Computed values

When AlF3 (Im-3) is calculated with r2SCAN meta-GGA, the bulk modulus K is 54 GPa. Experimentally, AlF3 (R-3c) has a bulk modulus of 53.06 GPa (powder, 295 K, diamond-anvil X-ray diffraction). When TiLaN₂ (Pnma) is calculated with DFT (PBEsol), the bulk modulus K is 177 GPa. When Cu2Pd3O8 (P-1) is calculated with r²SCAN+U, the bulk modulus K is 80 GPa. When Sn₃Mn₈Ca₄Na₄Sb₅ (P4mm) is calculated with r2SCAN meta-GGA, the bulk modulus K is 39 GPa. When ScHfNb2N4 (P-3m1) is calculated with r2SCAN meta-GGA, the bulk modulus K is 287 GPa. We ran r2SCAN meta-GGA on Al₂Re₄Nb₃ (I4/mmm) and found that its bulk modulus K is 247 GPa. When Mo₄Zr₂Sc₃C₉ (R3̄m) is calculated with r2SCAN meta-GGA, the bulk modulus K is 258 GPa. We ran r2SCAN meta-GGA on Nb₁₂Ta₆Bi₄O₁₃ (P4/mmm) and found that its bulk modulus K is 153 GPa. When Ni₇Sr₈H₂₄ (Pm3̄m) is calculated with DFT (PBEsol), the bulk modulus K is 74 GPa. When Cd₂SbAs (P2₁/c) is calculated with r²SCAN+rVV10, the bulk modulus K is 54 GPa. When Mg2GaSbN4 (Pc) is calculated with r2SCAN meta-GGA, the bulk modulus K is 142 GPa. We ran r2SCAN meta-GGA on Mo₃LiN₄ (Pbcm) and found that its bulk modulus K is 280 GPa. We ran r2SCAN meta-GGA on CrMnSi4 (P4/mmm) and found that its bulk modulus K is 205 GPa. When NbTlO₂F₂ (Pc) is calculated with r2SCAN meta-GGA, the bulk modulus K is 49 GPa. We ran r2SCAN meta-GGA on LaIr3B2 (P6/mmm) and found that its bulk modulus K is 246 GPa. We ran DFT (PBEsol) on GaNi (P6/mmm) and found that its bulk modulus K is 148 GPa.